When ordered Mg1.5Cd1.5Ag6Al (R3, rhombohedral) is calculated with r2SCAN meta-GGA, the mean ε2 of the transitions between bands from 800 to 2500 nm is 63.7, the mean absorption of a small sphere in water from 700 to 1350 nm is 2.8 μm² per μm³ and the mean absorption of a small sphere in water from 400 to 700 nm is 12.3 μm² per μm³.

When CoPdTe4 (C2/m, monoclinic) is calculated with r2SCAN+rVV10, the volume is 23.6 Å³ per atom.

When CsSeCN (Pnma, orthorhombic) is calculated with r2SCAN+rVV10, the density is 3.66 g/cm³, the energy above competing phases is 125 meV/atom and the cohesive energy is 4.47 eV/atom.

We ran HSE06 with spin-orbit coupling on AgBiP2Se6 (P312, trigonal) and found that its spin splitting at the conduction edge in HSE06 is 482 meV, its band gap with spin-orbit coupling in HSE06 is 1.65 eV, its spin splitting at the valence edge in HSE06 is 120 meV, its excess of the least direct gap over the band gap with spin-orbit coupling in HSE06 is 0.05 eV and its valley splitting of the valence edge in HSE06 is 120 meV. Experimentally, AgBiP2Se6 (R-3) has a band gap of 1.4 eV (powder, 295 K, diffuse reflectance).

When Li5Hg2Bi5 (I4mm, tetragonal) (wavelength: 1000, thickness: 10) is calculated with r2SCAN+rVV10, the chroma C* is 4, the share of sunlight that a flat surface absorbs is 15 %, the transmittance of daylight through a film 10 nm thick is 33 %, the width of the hyperbolic range of photon energy is 0.00 eV and the contrast of the reflectance between polarisations at 1000 nm is 32 points.

We ran HSE06 hybrid DFT on dmitryivanovite (CaAl2O4) (remark: without LO-TO splitting) and found that its highest zone-center phonon frequency is 896 cm⁻¹.

We ran r2SCAN meta-GGA on LaOs3Si2 (P6/mmm, hexagonal) and found that its density is 12.57 g/cm³, its energy above competing phases is 196 meV/atom, its cohesive energy is 6.71 eV/atom and its states at Fermi level is 0.61 per eV per atom.

We ran DFT (PBEsol) on ScTiN2 (R-3m, rhombohedral) (wavelength: 555, thickness: 200) and found that its yellowness b* is 2, its chroma C* is 7, its share of sunlight that a flat surface absorbs is 47 %, its transmittance of daylight through a film 200 nm thick is 1 %, its width of the hyperbolic range of photon energy is 0.00 eV and its contrast of the reflectance between polarisations at 555 nm is 2 points.

When La3AcTe2 (I4mm, tetragonal) is calculated with r2SCAN+rVV10, the formation energy is -1.20 eV per atom.

When CdSnTeO6 (P312, trigonal) is calculated with HSE06 hybrid DFT, the calculated least direct gap is 1.87 eV, the density is 7.01 g/cm³ and the energy above competing phases is 201 meV/atom.

We ran r2SCAN+rVV10 on TiCuGa2 (P4/mmm, tetragonal) and found that its calculated band gap is 0.00 eV.

We ran optB86b-vdW on Bi2OS2 (P4/nmm) and found that its exfoliation energy is 39.7 meV/Å².